Simulation summary

Ga$_2$Ca$_3$N$_4$ [I4$_1$/acd, #142] by r2SCAN → density 4.23 g/cm³, energy above competing phases 16 meV/atom, cohesive energy 4.36 eV/atom [experiment: Ga2Ca3N4 (α, C2/c): density = 4.211 g/cm³ (monoclinic, X-ray density)]
CdPtHf$_6$ [F4$_1$32, #210] by r2SCAN → volume 20.4 Å³/atom
Ir2TlAs2 [I4/mmm] by PBEsol → density 11.83 g/cm³, energy above competing phases 140 meV/atom, states at Fermi level 0.20 per eV per atom
InCuBaS$_3$ [Cmcm, #63] by r2SCAN+rVV10 → density 5.22 g/cm³, energy above competing phases 30 meV/atom, cohesive energy 4.27 eV/atom
Sn$_3$Al$_2$Ti$_8$N$_4$ [Pm, #6] by r2SCAN → density 5.82 g/cm³, energy above competing phases 26 meV/atom, cohesive energy 5.47 eV/atom, states at Fermi level 0.37 per eV per atom
Al$_2$Se$_3$ [Cc, #9] by r2SCAN → magnetic moment 0.00 μB/atom
ScAl3C3 [P63/mmc] by r2SCAN → volume 11.6 Å³/atom [experiment: volume = 11.68 Å³/atom (diffraction)]
InZn$_2$AgTe$_4$ [I$\bar{4}$2m, #121], (102) surface plane by r2SCAN+rVV10 → ionization potential 5.34 eV
ZrSc$_2$Te$_4$ [P2$_1$/m, #11] by r2SCAN+rVV10 → formation energy -1.31 eV/atom
ZnLiSi [P$\bar{6}$m2, #187] by r2SCAN → shear modulus 47 GPa, Young's modulus 113 GPa
ScCu$_2$YS$_4$ [P2/m, #10] by DD-r2SCANH with spin-orbit coupling → excess of the least direct gap over the band gap by DD-r2SCANH 0.36 eV
RbNa2Th6Mg8P8N6H [R3m] by HSE06 → theoretical band gap 0.28 eV